DFT results

monoclinic LaCuSnS$_3$ [P2$_1$/m], -2% (001) biaxial strain by PBEsol → volume per atom 22.3 Å3/atom
orthorhombic Sr$_2$Mg$_2$PdPtSi$_4$ [C222], +0.75% (100) biaxial strain by r2SCAN+SOC → volume per atom 19.7 Å3/atom
tetragonal Sr$_2$GaO$_4$ [I4/mmm] by r2SCAN → volume per atom 13.6 Å3/atom
monoclinic Y$_2$ScAg$_3$O$_6$ [C2/m] by r2SCAN → volume per atom 15.5 Å3/atom
trigonal Nb$_3$S$_5$Se [P3m1] by r2SCAN+D3(BJ) → volume per atom 19.8 Å3/atom
cubic KNa$_2$Sb [Fm-3m] by rSCAN → volume per atom 28.9 Å3/atom
ZrO2 [P42/nmc], +2% uniaxial strain along [001] by rigid-ion Morse (force field) (remark: doubtful) → volume per atom 11.2 Å3/atom [expt.: unstrained ZrO2 (P42/nmc): volume 11.13 Å³/atom (diffraction)]
tetragonal K$_2$PbF$_2$Cl$_2$ [I4/mmm] by SevenNet-l3i5 (machine-learned potential) → volume per atom 27.8 Å3/atom
orthorhombic SnO$_2$ (tin(IV) oxide) [Ama2] by r2SCAN → volume per atom 22.7 Å3/atom [expt.: SnO2 (P42/mnm): volume 11.92 Å³/atom (diffraction)]
orthorhombic TaNb$_2$AsBi$_2$ [Imm2] by r2SCAN0 → volume per atom 20.7 Å3/atom
CuCN [R3m] by LDA (remark: doubtful: it relaxed to a cell whose proportions differ from the given one's by over 8%) → volume per atom 13.0 Å3/atom
orthorhombic TaNb$_3$Mo$_4$ [Pmmm] by SCAN+rVV10 → volume per atom 16.5 Å3/atom
Cr3Si-type Nb$_3$Rh by LDA → volume per atom 16.3 Å3/atom [expt.: volume 16.73 Å³/atom (diffraction)]
YNiAl2 [Cmcm] by HSE06 → volume per atom 17.7 Å3/atom
orthorhombic LuScTe$_2$BrCl [Pmm2], +1.5% (001) biaxial strain by LDA → volume per atom 29.7 Å3/atom
CaInAlS4 [Cmcm] by PBEsol → volume per atom 23.7 Å3/atom
monoclinic SnGeTe$_2$ [Pm] by r2SCAN+rVV10 → volume per atom 33.3 Å3/atom
LiAgTaNbO6 [R3] by MACE-MPA-0+D3(BJ) (machine-learned potential) → volume per atom 11.7 Å3/atom
monoclinic Ba$_2$LaNbO$_6$ [C2/m], -2% uniaxial deformation along [100] by PET-MAD-S 1.6 (machine-learned potential) → volume per atom 16.0 Å3/atom [expt.: unstrained Ba2LaNbO6 (C2/m): volume 16.10 Å³/atom (diffraction)]
tetragonal CaCdSe$_2$ [P4/mmm] by r2SCAN → volume per atom 24.7 Å3/atom
rhombohedral PbAs$_2$Te$_4$ [R-3m] by LDA → volume per atom 28.1 Å3/atom
tetragonal CsLiMnTe$_2$ [I-4m2], -0.8% (001) biaxial strain by MS-B86bl (remark: not the ground state) → volume per atom 34.5 Å3/atom
monoclinic InB$_3$Sb$_4$ [Cm] by PET-OMat-S (machine-learned potential) → volume per atom 22.1 Å3/atom
trigonal Ga$_2$AlN$_3$ [P3m1], P = 5 GPa by r2SCAN → volume per atom 10.8 Å3/atom
Mg2Cd4TeSSe4 [C2/m, no. 12], -1.5% equibiaxial strain in (001) by SevenNet-l3i5 (machine-learned potential) → volume per atom 22.9 Å3/atom
Mn2AlSi2 [P-3m1] by PBEsol (remark: not the ground state) → volume per atom 13.2 Å3/atom
trigonal LaYGa$_2$Zn$_2$ [P-3m1] by PBEsol → volume per atom 20.9 Å3/atom
In3GaSb4 [Pm] by r2SCAN → volume per atom 33.6 Å3/atom
tetragonal ZrIrPtZn [I-4m2] by vdW-DF-cx → volume per atom 15.7 Å3/atom
Ba2LaRuO6 [P-1], at 8 GPa by PBEsol (remark: not the ground state) → volume per atom 14.5 Å3/atom [expt.: Ba2LaRuO6 (P-1) at ambient pressure: volume 15.59 Å³/atom (diffraction)]
SrCa3O4 [Pm-3m] by OFR2 → volume per atom 14.5 Å3/atom
orthorhombic WRuIrCo [Pmmm] by PBEsol → volume per atom 13.2 Å3/atom